Simulation summary

## rock-salt ZnO (space group Fm-3m), -2% biaxial strain in the (110) plane
GGA-PBE results
density: 6.761 g/cm^3
average nearest-neighbor distance: 2.126 Å
shortest Zn–neighbor distance in the first coordination shell: 2.126 Å
longest Zn bond length in the first coordination shell: 2.169 Å
strain along the (110) plane normal: 1.951 %
measured: unstrained ZnO (rock salt, Fm-3m): density = 6.91 g/cm³

## orthorhombic perovskite RbNbO3
r²SCAN results
density: 5.455 g/cm^3
average nearest-neighbor distance: 2.077 Å
cell length a: 3.985 Å
b-axis lattice constant: 5.861 Å
cell length c: 5.901 Å
average of the 12 shortest interatomic distances from the Rb site: 2.903 Å
measured: a = 3.994, b = 5.822, c = 5.865 Å (orthorhombic perovskite, single crystal, 293 K, single-crystal XRD, on the paper's own axes)

## ZnBi2SnO6 (space group Cm)
GGA-PBE results
density: 7.720 g/cm^3
average nearest-neighbor distance: 2.039 Å
cell length a: 5.953 Å
b-axis lattice constant: 5.776 Å
cell length c: 8.751 Å
cell angle beta (conventional cell): 93.78 deg

## monoclinic InKH2O2 (space group C2, monoclinic)
GGA-PBEsol results
density: 3.776 g/cm^3
average nearest-neighbor distance: 1.480 Å
cell length a: 7.649 Å
b-axis lattice constant: 7.456 Å
cell length c: 2.958 Å
cell angle beta (conventional cell): 101.5 deg

## orthorhombic CSi5 (space group Amm2, orthorhombic)
GGA-PBE results
density: 2.499 g/cm^3
average nearest-neighbor distance: 2.097 Å
cell length a: 5.925 Å
b-axis lattice constant: 3.584 Å
cell length c: 19.08 Å
average of the 4 shortest interatomic distances from the C site: 1.954 Å

## tetragonal Ag4AsI (space group I4/mmm, tetragonal)
GGA-PBE results
density: 7.342 g/cm^3
average nearest-neighbor distance: 2.918 Å
cell length a: 5.950 Å
average of the 8 shortest interatomic distances from the Ag site: 2.947 Å

## tetragonal KCaBi (space group P4/nmm, tetragonal)
GGA-PBEsol results
density: 4.014 g/cm^3
average nearest-neighbor distance: 3.317 Å
cell length a: 5.339 Å
cell length c: 8.364 Å
average of the 4 shortest interatomic distances from the Ca site: 3.193 Å

## tetragonal Ca2TiSnO6 (space group P4/mmm, tetragonal)
GGA-PBE results
density: 4.513 g/cm^3
average nearest-neighbor distance: 2.116 Å
cell length a: 3.986 Å
cell length c: 7.936 Å
average of the 12 shortest interatomic distances from the Ca site: 2.815 Å